Computed values

Q: What does vdW-DF-cx give for Ac2BiI2 (space group P-3m1)?
A: The average volume per atom is 42.7 Å³ per atom.

Q: What does r2SCAN+rVV10 give for TlPb2Cl7 (space group P21/m)?
A: The average volume per atom is 27.6 Å³ per atom.

As measured, Sr2ZnGe2O7 (P-421m) has a volume of 14.84 Å³/atom (diffraction).
Q: What does r²SCAN give for Sr2ZnGe2O7 (space group P-421m)?
A: The average volume per atom is 14.8 Å³ per atom.

Task: estimate the r²SCAN result for Ta2BeB3 (space group Fmmm, No. 69).
Answer: average volume per atom 9.4 Å³ per atom